We ran PBE+D3 on EuB6 (space group Pm-3m) and found that its unit cell dimension a is 4.122 Å. Experimentally, it has a = 4.186 Å (CaB6 type, 300 K).

We ran optB88-vdW on CaPtO₃ (space group Cmcm, No. 63) and found that its unit cell dimension a is 3.171 Å, its lattice parameter b is 9.909 Å and its length of lattice vector c is 7.399 Å. In experiments on it, a = 3.126, b = 9.92, c = 7.351 Å (on the paper's own axes).

When stannite-type Cu₂ZnGeSe₄ is calculated with revTPSS, the unit cell dimension a is 5.584 Å and the length of lattice vector c is 11.182 Å. Experimentally, it has a = 5.606 Å (reported as stannite, Cu/Zn disorder likely, X-ray diffraction).

When half-Heusler HfCoSb is calculated with vdW-DF2, the unit cell dimension a is 6.213 Å. Measurements on it find a = 6.038 Å.

When Ba3GeS5 (space group Pnma) is calculated with rev-vdW-DF2, the unit cell dimension a is 11.965 Å, the lattice parameter b is 9.564 Å and the length of lattice vector c is 8.592 Å. In experiments on it, a = 12.053, b = 9.55, c = 8.598 Å (296 K, diffraction, on the paper's own axes).

When Ag₈SiS₆ (space group Pna2₁, No. 33) is calculated with r²SCAN+rVV10 (remark: it relaxed far from the starting structure), the unit cell dimension a is 14.986 Å, the lattice parameter b is 7.384 Å and the length of lattice vector c is 10.478 Å. As measured, Ag8SiS6 (Pna21) has a = 15.024, b = 7.428, c = 10.533 Å (diffraction, on the paper's own axes).

When Pt₂Si (space group I4/mmm, No. 139) is calculated with r²SCAN+D3, the unit cell dimension a is 3.931 Å and the length of lattice vector c is 5.914 Å. Experiment gives it a = 3.948, c = 5.963 Å (diffraction).

We ran r²SCAN+rVV10 on ReB₄ (space group P6₃/mmc, No. 194) and found that its unit cell dimension a is 2.924 Å and its length of lattice vector c is 10.776 Å. Experiment gives it a = 2.93, c = 10.815 Å (hexagonal, puckered boron layers linked by B2 dumbbells, 300 K, synchrotron powder XRD).